GeMgO3 [P4mm, No. 99] by LDA → electron effective mass 0.25 m0
Ge5In2Sn3Sr4Zn6 [Fmm2, No. 42], -0.75% (001) biaxial strain by r²SCAN+rVV10 (remark: doubtful) → D(E) averaged from about 0.4 eV below to about 0.4 eV above EF 0.164 states/eV per atom
C6N6O3 [P21, No. 4] by r²SCAN+D3(BJ) (remark: doubtful) → mh* (harmonic average over directions) 7.977 m0
Ag2AlCl6Na [R3, No. 146] by r²SCAN → mh* (harmonic average over directions) 2.826 m0
Co3Rh [Imm2, No. 44] by MS-B86bl → D(E) averaged from about 0.2 eV below to about 0.2 eV above EF 0.880 states/eV per atom, mean Fermi velocity ⟨vF⟩ 3.307 10⁵ m/s, spin polarisation in the vicinity of the Fermi level -46.09 %, largest on-site spin moment 1.875 Bohr magnetons
ferroelectric LiNbO3 [R3c, No. 161] by GW (G0W0@PBE) → calculated E_gap 5.00 eV; vs expt.: optical gap = 3.94 eV (ferroelectric, congruent, UV-VIS absorption)
Ti3Sn [Cmcm], at 12 GPa by OFR2 → D(E) averaged from about 0.2 eV below to about 0.2 eV above EF 0.834 states/eV per atom
IrIn2 [Fddd], -1.5% biaxial strain in the (001) plane by HSE → atomic volume 19.5 Å^3/atom
ScNbO4 [Cmmm], +0.8% uniaxial strain along [100] by HLE16 → mh* (harmonic average over directions) 2.789 m0
BiRhSe [P213, No. 198], +3% (111) biaxial strain by sX-LDA → calculated E_gap 0.19 eV
Ge2SeSn2Te3 [Cmmm, No. 65] by GGA-PBEsol → E_f -0.20 eV atom⁻¹
Cu5O8 [F-43m, No. 216] by PBEsol+DMFT → calculated E_gap 0.00 eV
Ti5Ru3 [Im-3m] by r²SCAN → atomic volume 15.0 Å^3/atom
omega-phase Ti, +1% uniaxial deformation along [0001] by WC → mean Fermi velocity ⟨vF⟩ 2.222 10⁵ m/s
Al2As3Ga4P3 [Pm, No. 6], +3.6% uniaxial deformation along [100] by HSE06@PBE → calculated E_gap 1.66 eV
C10H2Cl2O2S2 [P21/c], at 2 GPa by r²SCAN+D3(BJ) → lattice constant a 3.592 Å, unit cell dimension b 19.24 Å, length of lattice vector c 13.06 Å, mass density 2.136 g/cc, mean nearest-neighbor separation 1.349 Å, distance from hydrogen to the closest atom in its first coordination shell 1.075 Å; vs expt.: C10H2Cl2O2S2 (P21/c): a = 3.851, b = 19.822, c = 13.742 Å (single crystal, 100 K, single-crystal X-ray diffraction, on the paper's own axes)